DFT results

CdLiCsTe₂ (space group I-4m2), substitutional potassium impurity at the cesium site, 1-in-9 replacement by PBEsol -> substitution energy E_sub 0.3 eV
Si2Ge (space group P43212) by Tersoff (force field) -> compression modulus 37 GPa
Sr2Sn3O8 (space group C2/m), (110) surface, 11.1 Å film by PBEsol -> surface formation energy 1.0 J/m²
Al6Ge5 (space group R-3c), Ag substituting for Al, 1 in 24 by HSE06 -> calculated maximum bandgap in the neighbourhood of the Fermi energy 0.438 eV, calculated gap between the highest occupied and lowest unoccupied levels 0.000 eV
Ta₂C (space group Pnma) by r2SCAN -> V/N 14 A^3/atom [experimental value: Ta2C (P-3m1): volume 13.77 Å³/atom (293 K, diffraction)]
Fe₂ThSi₂(100) slab (space group I4/mmm), 4.0-Å-thick slab by MACE-MPA-0 (machine-learned potential) -> surface formation energy 1.8 J/m²
GaNi₄Ta(100) slab (space group C2/m), 8.5-Å-thick slab by PBEsol -> density of states within about 0.2 eV of the Fermi energy 0.658 states/eV per atom
CrZrB (space group P4/nmm) by PBEsol+DMFT -> calculated bandgap 0.0 eV
Al₄GaInAs₆ (space group P3m1), neutral antisite aluminum on the arsenic sublattice (site 2 of 6), calculated in a cell of 48 atoms by mBEEF (remark: doubtful) -> total magnetization of the cell 0.202 μ_B, largest local spin magnetic moment μ_spin 0.018 μ_B
MoTiS₂Se₂ (space group Pm) by r2SCAN+rVV10 -> a-axis length 5.737 Å, unit cell dimension b 3.315 Å, c-axis length 12.65 Å, conventional unit-cell parameter β 90.66 deg
In₃PtIr₂Mg₃(10-10) slab (space group P-62m), 19.7-Å-thick slab by HSE06 -> workfunction 4.1 eV
Ni₅Si, slab model of the (010) surface, with a thickness of about 11 Å by MS1 -> magnetic moment 0.4 μ_B/atom
VTi₃C₂P₂(11-20) slab (space group P3m1), 4.7-Å-thick slab by WC -> density of states within about 0.2 eV of the Fermi energy 0.549 states/eV per atom
Ag₃AsSe₄ (space group Pmn2₁) by HSE06 -> calculated direct gap Eg,dir 0.763 eV
CdSiP2 (space group I-42d), Sb substituting for Cd, 1 in 8 by LDA (remark: doubtful: it includes the strain energy of another functional's geometry) -> substitution energy E_sub 2.4 eV
Co₃WTi₄ (space group P4/mmm), substitutional hafnium impurity at the titanium site (next to 4 Co, 6 Ti and 4 W), 1-in-16 replacement by BEEF-vdW (remark: doubtful: it includes the strain energy of another functional's geometry) -> substitution energy E_sub 0.3 eV